Calculated properties

[DFT-PBEsol] AuCu3-type NdPt₃: energy of formation = -0.8 eV per atom
[WC] PbGa₂H₂ (P3̄m1, trigonal) (remark: doubtful: it includes the strain energy of another functional's geometry): energy of formation = 0.2 eV per atom
[SevenNet-l3i5 (machine-learned potential)] cubic perovskite PZO, optimized from Pm-3m input geometry: energy of formation = -2.4 eV per atom
[DFT-PBEsol] WNbO₄ (Cmmm, orthorhombic): energy of formation = -2.3 eV per atom
[PET-MAD-S 1.6 (machine-learned potential)] Ca₄ZnBi (P4mm, tetragonal): energy of formation = -0.5 eV per atom
[DFT-r2SCAN] Mo3Co (P4/mmm) (remark: doubtful: it includes the strain energy of another functional's geometry): energy of formation = 0.1 eV per atom
[revTPSS] Mo₂CSi (R3̄m, rhombohedral) (remark: doubtful: it includes the strain energy of another functional's geometry): energy of formation = -0.2 eV per atom
[DFT-PBE] ordered AlP₀.₂₅As₀.₇₅ (Amm2, orthorhombic): energy of formation = -0.5 eV per atom
[MS2] ordered Zr₀.₅Hf₀.₅O₂ (Pnc2, orthorhombic) (remark: doubtful: it includes the strain energy of another functional's geometry): energy of formation = -3.5 eV per atom
[PET-OMat-S (machine-learned potential)] K2CuFeH6 (P4/mmm): energy of formation = 0.0 eV per atom
[PBE+D3(BJ)] Zr₂SSeTe₂ (P3m1, trigonal): energy of formation = -1.2 eV per atom
[RPBE] ScInAl₂O₆ (R3, rhombohedral): energy of formation = -2.6 eV per atom
[RPBE] SnGeSiCO8 (Imm2) (remark: doubtful: it includes the strain energy of another functional's geometry): energy of formation = -1.4 eV per atom
[RPBE] ordered MgTe₀.₂₅Se₀.₇₅ (R3m, rhombohedral): energy of formation = -1.2 eV per atom
[DFT-PBEsol] VBC (P6̄m2, hexagonal): energy of formation = -0.2 eV per atom
[DFT-PBE] Mg3In3Si2 (Pm): energy of formation = 0.1 eV per atom
[DFT-PBE] L12 AuCu3 (Pm-3m): energy of formation = 0.0 eV per atom [measured: formation enthalpy = -29 kJ/mol (320 K)]
[DFT-r2SCAN] Na₃H₆AsO₇ (R3, rhombohedral) (remark: doubtful: it includes the strain energy of another functional's geometry): energy of formation = -1.5 eV per atom
[SevenNet-0+D3(BJ) (machine-learned potential)] Na2Si2O5 (Ccc2): energy of formation = -2.6 eV per atom [measured: Na2Si2O5 (phase not stated): formation enthalpy = -2398 kJ/mol, or -2.762 eV/atom (298 K)]
[DFT (LDA)] Sn₈C₇Ge (P3m1, trigonal): energy of formation = 0.8 eV per atom
[MACE-MPA-0 (machine-learned potential)] SnTe (Cmcm) (remark: doubtful: it includes the strain energy of another functional's geometry): energy of formation = -0.3 eV per atom [measured: SnTe (NaCl structure (B1), Fm-3m): formation enthalpy = -61.2 kJ/mol (298 K)]
[PBE+D3] lutetium monosulfide (LuS) (P6₃mc, hexagonal): energy of formation = -1.5 eV per atom [measured: LuS (Fm-3m): formation enthalpy = -416.6 kJ/mol (powder, 298 K, Knudsen effusion mass spectrometry with Gibbs-Duhem integration)]
[PBE+U] K₃MnF₆ (P1̄, triclinic): energy of formation = -3.0 eV per atom
[DFT-PBE] CuCo₂InO₄ (C2/m, monoclinic): energy of formation = -0.9 eV per atom
[RPBE] Ta2O5 (C2/m): energy of formation = -2.7 eV per atom [measured: Ta2O5 (phase not stated): formation enthalpy = -2090 kJ/mol (298 K)]
[MACE-MPA-0 (machine-learned potential)] Ba₂SrTi₃O₉ (Amm2, orthorhombic): energy of formation = -3.2 eV per atom
[PW91] SnSiC2 (P3m1) (remark: doubtful: it includes the strain energy of another functional's geometry): energy of formation = 0.5 eV per atom
[DFT-r2SCAN] Hf₃NbO₈ (Pmm2, orthorhombic) (remark: doubtful: it includes the strain energy of another functional's geometry): energy of formation = -3.5 eV per atom
[SevenNet-l3i5 (machine-learned potential)] LiAg₂Tl (I4/mmm, tetragonal): energy of formation = -0.1 eV per atom
[DFT-PBEsol] ordered PdSi₀.₂₅Ge₀.₇₅ (Pm, monoclinic): energy of formation = -0.5 eV per atom
[r²SCAN+rVV10] ZrMoTe4 (Pmn21) (remark: doubtful: it includes the strain energy of another functional's geometry): energy of formation = -0.5 eV per atom
[MS2] SnCdS2 (P4mm) (remark: doubtful: it includes the strain energy of another functional's geometry): energy of formation = -0.3 eV per atom